Computed values

Formula; Case; Theory; Calculated lowest direct band-gap energy E_dir [eV]; observed
high cristobalite (silicon(IV) oxide); [001] axis strained by +3.6%, remaining dimensions unchanged; HSE06@PBE; 7.067; unstrained SiO2 (P42/mnm): optical gap = 8.75 eV (single crystal, 290 K, optical absorption threshold)